tetragonal SrB<sub>4</sub> (201) in No. 127 by r²SCAN+rVV10 => work function 2.6 eV
Ti<sub>2</sub>SiC MAX phase, isolated Hg solute atom by r²SCAN => heat of solution of Hg 0.85 eV, heat of solution of Hg at saturation 0.85 eV, change of volume by one atom of Hg 8.8 Å³
triclinic (SeClF<sub>5</sub>)(SeF<sub>6</sub>)<sub>11</sub> in No. 1 by optB86b-vdW => magnetic moment 0.0 μB per atom
orthorhombic CdSiN<sub>2</sub> in No. 33 by r²SCAN => shear modulus 97 GPa, Young's modulus 248 GPa
Hf3Ru4In in R-3m, (11-20) surface by r²SCAN => surface energy 2.3 J/m²
orthorhombic Fe<sub>3</sub>Pt<sub>4</sub>Ga in No. 47 by r²SCAN => shear modulus 74 GPa, Young's modulus 199 GPa
orthorhombic TaNb<sub>3</sub>C<sub>4</sub> in No. 65 by PBEsol => shear modulus 221 GPa, Young's modulus 542 GPa
trigonal Cd<sub>5</sub>TeSe<sub>4</sub> in No. 156 by r²SCAN+rVV10 => formation energy -0.7 eV per atom
trigonal Ba<sub>7</sub>MgTa<sub>32</sub>O<sub>88</sub> in No. 149 by r²SCAN => volume 13 Å³ per atom
orthorhombic CaPrAlO<sub>4</sub> in No. 63 by HSE06 (remark: 4f levels left out) => computed least direct gap 4.66 eV, computed band gap with spin-orbit coupling 4.65 eV
tetragonal Ca<sub>16</sub>SnGe<sub>15</sub>N<sub>32</sub> in No. 82 by r²SCANh => computed band gap 3.9 eV
rhombohedral La<sub>2</sub>MgGeO<sub>6</sub> in No. 148 by r²SCAN, of the electrons alone, at long wavelengths => birefringence 0.040, refractive index 2.094
cubic In<sub>16</sub>As<sub>15</sub>P in No. 217 by r²SCAN+rVV10 => shear modulus 29 GPa, Young's modulus 75 GPa
Rh5Al2As in Pbam by r²SCAN => magnetic moment 0.0 μB per atom
monoclinic Mg<sub>2</sub>Ni<sub>3</sub>O<sub>8</sub> in No. 12, Pd<sub>Ni</sub> defect by the study of a defect (r²SCAN, against HSE06's band edges) => defect's formation energy in mid-gap, under the growth that favours it 0.21 eV
trigonal As<sub>3</sub>TeSe<sub>2</sub> in No. 164 by rev-vdW-DF2 => formation energy -0.1 eV per atom
zinc metagermanate ilmenite, Li<sub>i</sub> defect by a hydrogen-like model (on r²SCAN's band mass) (remark: a hydrogen-like estimate) => defect's donor level, below the conduction-band bottom 0.02 eV, defect's deepest level, from the nearer band edge 0.02 eV
triclinic Ba<sub>3</sub>Al<sub>3</sub>N<sub>5</sub> in No. 2 by DD-RSH-CAM with spin-orbit coupling => computed band gap 3.3 eV
hexagonal Zr<sub>5</sub>CuSn<sub>3</sub> (11-20) in No. 193 by r²SCAN => work function 4.2 eV
orthorhombic Sr<sub>6</sub>Ga<sub>3</sub>O in No. 36 by r²SCAN => formation energy -0.8 eV per atom
L12 Pd<sub>3</sub>Sn by PBEsol => density 11.59 g/cm³, energy above competing phases -60 meV/atom, states at Fermi level 0.22 per eV per atom
monoclinic SiTeS in No. 14, Al<sub>i</sub> defect by the study of a defect (r²SCAN+rVV10, against HSE06's band edges) => defect's formation energy in mid-gap, under the growth that favours it 2.67 eV, interstitial's formation energy in mid-gap, from its element 1.04 eV
CdSb-type zinc monoarsenide, V<sub>Zn</sub><sup>×</sup> defect, Zn-rich by r²SCAN => formation energy 1.1 eV
monoclinic U<sub>2</sub>Pt<sub>3</sub>Al in No. 12 by r²SCAN => shear modulus 36 GPa, Young's modulus 99 GPa
Cu3TaSe2S2 in Cmm2, (110) surface, atoms: as cut by r²SCAN => semilocal ionisation energy 4.41 eV, semilocal electron affinity 2.49 eV
chalcopyrite zinc germanium diphosphide by r²SCAN => volume 20 Å³ per atom; vs measured: volume 20.05 Å³/atom (diffraction)
rhombohedral Nb<sub>4</sub>Re (11-26) in No. 166 by r²SCAN => surface energy 2.9 J/m²
trigonal Na<sub>8</sub>Tl<sub>7</sub>Ni<sub>8</sub>FeF<sub>48</sub> in No. 149 by HSE06 => computed band gap 4.0 eV
BaCdAsF in P4/nmm by r²SCAN+rVV10 => magnetic moment 0.0 μB per atom
cubic Mg<sub>16</sub>SeS<sub>15</sub> (100) in No. 217 by r²SCAN => surface energy 1.3 J/m²
cubic Nb<sub>3</sub>Cr<sub>3</sub>N in No. 227 by r²SCAN+rVV10 => formation energy -0.4 eV per atom
monoclinic Zn<sub>3</sub>Se<sub>2</sub>S (010) in No. 9 by RPBE => adsorption energy of H by RPBE 1.62 eV